Q: What does PBEsol give for zinc selenide (P63mc, no. 186) (uniaxially strained by -1.6% along [11-20])?
A: The min. optical phonon freq. at Γ (imag. as negative) is 20.50 1/cm.

Q: What does PET-OMAD-S (machine-learned potential) give for Cs2Cd2PBi (P4mm, no. 99)?
A: The min. optical phonon freq. at Γ (imag. as negative) is 44.30 1/cm.

Q: What does PBEsol give for zhangpeishanite (BaFCl)?
A: The min. optical phonon freq. at Γ (imag. as negative) is 80.22 1/cm, the average ε_∞ is 3.055, the n_avg (long-wavelength limit, mean over directions) is 1.748 and the optical anisotropy Δn (n_e − n_o) is -0.013.
Measurements on BaFCl (P4/nmm) find a refractive index of 1.64 (tetragonal, at 589 nm, single index listed).

Task: estimate the HSE06 result for Mg6TiO8 (Fm-3m, no. 225) (uniaxially strained by +1% along [001]).
Answer: min. optical phonon freq. at Γ (imag. as negative) 187.1 1/cm

Q: What does PET-OMat-S (machine-learned potential) give for PbMgSe2 (P4/mmm)?
A: The min. optical phonon freq. at Γ (imag. as negative) is -53.62 1/cm.

Task: estimate the LDA result for NbIrSi (F-43m).
Answer: min. optical phonon freq. at Γ (imag. as negative) 236.5 1/cm

Task: estimate the r2SCAN result for EuCa2Sn4 (Immm, no. 71).
Answer: min. optical phonon freq. at Γ (imag. as negative) 30.98 1/cm

Q: What does PBEsol give for Rb3VSeTe3 (R3m, no. 160)?
A: The min. optical phonon freq. at Γ (imag. as negative) is 37.11 1/cm.

Q: What does r2SCAN give for wurtzite silicon carbide (input structure: wurtzite (B4))?
A: The min. optical phonon freq. at Γ (imag. as negative) is 270.7 1/cm, the average ε_∞ is 6.586, the n_avg (long-wavelength limit, mean over directions) is 2.566 and the optical anisotropy Δn (n_e − n_o) is 0.066.
As measured, it has an electronic permittivity of 6.84 (along c, long-wavelength limit of Cauchy fit to measured indices) and a refractive index of 2.6686 (2H, at 500 nm). As measured, SiC (phase not stated) has a size of the birefringence of 0.043 (single crystal, at 589 nm).

Q: What does r²SCAN+D3(BJ) give for Si2H2Cl4 (P21/c, no. 14) (P = 4 GPa)?
A: The min. optical phonon freq. at Γ (imag. as negative) is 55.22 1/cm.

Task: estimate the MACE-MPA-0 (machine-learned potential) result for Mn4Fe (I4/m, no. 87) (remark: doubtful: it relaxed to a cell whose proportions differ from the given one's by over 8%).
Answer: min. optical phonon freq. at Γ (imag. as negative) 136.2 1/cm

Q: What does EAM (force field) give for TiFePd2 (I4/mmm, no. 139)?
A: The min. optical phonon freq. at Γ (imag. as negative) is 136.6 1/cm.

Task: estimate the r2SCAN result for CsGeBiCl6 (P312, no. 149).
Answer: min. optical phonon freq. at Γ (imag. as negative) -72.65 1/cm, average ε_∞ 3.063, n_avg (long-wavelength limit, mean over directions) 1.750 and optical anisotropy Δn (n_e − n_o) -0.205

Task: estimate the SevenNet-l3i5+D3(BJ) (machine-learned potential) result for Sr5B3O9F (Cm, no. 8).
Answer: min. optical phonon freq. at Γ (imag. as negative) 34.92 1/cm

Task: estimate the PBEsol result for magnesium scandium sulfide (Fd-3m, no. 227).
Answer: min. optical phonon freq. at Γ (imag. as negative) 86.70 1/cm, average ε_∞ 6.611, n_avg (long-wavelength limit, mean over directions) 2.571 and optical anisotropy Δn (n_e − n_o) 0.000

Q: What does PET-OMAD-S (machine-learned potential) give for RbBeAs (P63/mmc)?
A: The min. optical phonon freq. at Γ (imag. as negative) is 64.19 1/cm.

Q: What does PBEsol+D3(BJ) give for orthorhombic mercuric oxide (remark: doubtful: it relaxed to a cell whose proportions differ from the given one's by over 8%)?
A: The min. optical phonon freq. at Γ (imag. as negative) is 42.45 1/cm.

Task: estimate the PBEsol result for CrFe5Tl2 (I4/mmm).
Answer: min. optical phonon freq. at Γ (imag. as negative) 79.16 1/cm

Q: What does PBEsol give for CaNiCoC2 (I-4m2, no. 119)?
A: The min. optical phonon freq. at Γ (imag. as negative) is 117.0 1/cm.

Task: estimate the SevenNet-l3i5 (machine-learned potential) result for Co2Ni2PtAl5 (P2/m, no. 10).
Answer: min. optical phonon freq. at Γ (imag. as negative) 72.71 1/cm

Q: What does PET-OMat-S (machine-learned potential) give for Mg4In3Sn (P4/mmm, no. 123)?
A: The min. optical phonon freq. at Γ (imag. as negative) is 23.89 1/cm.

Task: estimate the PBEsol result for MgWN2 (P63/mmc, no. 194).
Answer: min. optical phonon freq. at Γ (imag. as negative) 91.15 1/cm

Q: What does PET-OMat-S+D3(BJ) (machine-learned potential) give for RbAuTeSe2 (C2/c, no. 15)?
A: The min. optical phonon freq. at Γ (imag. as negative) is 22.40 1/cm.

Q: What does PET-OMat-S (machine-learned potential) give for CuBeSe2 (I-42d)?
A: The min. optical phonon freq. at Γ (imag. as negative) is 77.86 1/cm.

Q: What does MACE-MPA-0 (machine-learned potential) give for MoCo4Al5 (P4/mmm, no. 123)?
A: The min. optical phonon freq. at Γ (imag. as negative) is 82.11 1/cm.

Q: What does LDA give for HfPt2S6 (P-31m, no. 162)?
A: The min. optical phonon freq. at Γ (imag. as negative) is -77.20 1/cm.

Task: estimate the EAM (force field) result for Ta3Co2Cu (P4/mmm, no. 123) (remark: doubtful: it relaxed to a cell whose proportions differ from the given one's by over 8%).
Answer: min. optical phonon freq. at Γ (imag. as negative) 84.34 1/cm

Task: estimate the r²SCAN+D3(BJ) result for C2N2S3 (Pnma, no. 62).
Answer: min. optical phonon freq. at Γ (imag. as negative) 45.56 1/cm

Q: What does HSE06+D3(BJ) give for urea phase IV (CH4N2O) (P = 2 GPa)?
A: The min. optical phonon freq. at Γ (imag. as negative) is 96.02 1/cm.

Task: estimate the SevenNet-0 (machine-learned potential) result for VMoPd8 (P4/m, no. 83).
Answer: min. optical phonon freq. at Γ (imag. as negative) 51.51 1/cm

Q: What does rev-vdW-DF2 give for SnSSe (P63mc, no. 186) (biaxially strained by +3% in the (0001) plane, cell otherwise fixed)?
A: The min. optical phonon freq. at Γ (imag. as negative) is 23.62 1/cm.

Q: What does PBEsol give for KBaMo6Se6 (P-6)?
A: The min. optical phonon freq. at Γ (imag. as negative) is 53.51 1/cm.